First-principles data

Compound & Space group & System & Theory & Remark & Calculated minimum direct band gap [eV] & experiment \\
\hline
spinel CdIn2O4 & Fd-3m & - & PBE0 & - & 3.31 & - \\
β-AlF6K3 & - & - & r2SCAN0 & - & 10.25 & - \\
B2 ClCs & - & after r2SCAN+rVV10 structural relaxation & GLLB-SC & - & 9.42 & band gap = 8.2 eV \\
fluorite CdF2 & Fm-3m & - & PBE+D3 & - & 3.52 & smallest direct gap = 8.4 eV \\
CdSe4SnTl2 & I-42m & - & r2SCAN0 & - & 2.12 & band gap = 1.39 eV (optical) \\
Ag5SbS4 & Cmc21 & on the r2SCAN structure & B3LYP & it relaxed far from the starting structure & 1.92 & band gap = 1.62 eV (stephanite, powder, diffuse reflectance spectroscopy) \\
monoclinic GaTe & C2/m & on the r2SCAN+rVV10 structure & CAM-B3LYP & - & 4.04 & band gap = 1.65 eV (room-temperature photoluminescence peak) \\
Cl2Hg & Pnma & after r2SCAN+rVV10 structural relaxation & HSE06 & it relaxed far from the starting structure & 4.13 & band gap = 4.4 eV \\
marcasite-type RuP2 & Pnnm & - & r2SCAN0 & - & 2.65 & - \\
LuNaS2 & R-3m & geometry: r2SCAN & TASK & - & 4.55 & - \\
chalcopyrite As2GeMn & - & - & HSE06 & - & 1.82 & - \\
orpiment (As2S3) & P21/c & after r2SCAN+rVV10 structural relaxation & evGW0 & - & 3.36 & As2S3 (phase not stated): smallest direct gap = 2.8 eV (single crystal, absorption) \\
rock salt FRb & Fm-3m & geometry: r2SCAN & LC-ωPBE & - & 13.42 & band gap = 10.0 eV (approximate value) \\
cubic perovskite F3KMn & - & - & MS2 & - & 2.94 & - \\
antifluorite K2Te & - & - & PBE0 & - & 3.64 & - \\
tetragonal scheelite BiO4V & - & - & BEEF-vdW & - & 2.30 & - \\